Calculated properties

| compound | symmetry | expt. | method | volume [Å³/atom] |
|---|---|---|---|---|
| VO | Fm-3m | volume 8.74 Å³/atom (diffraction) | DFT (r2SCAN) | 9.9 |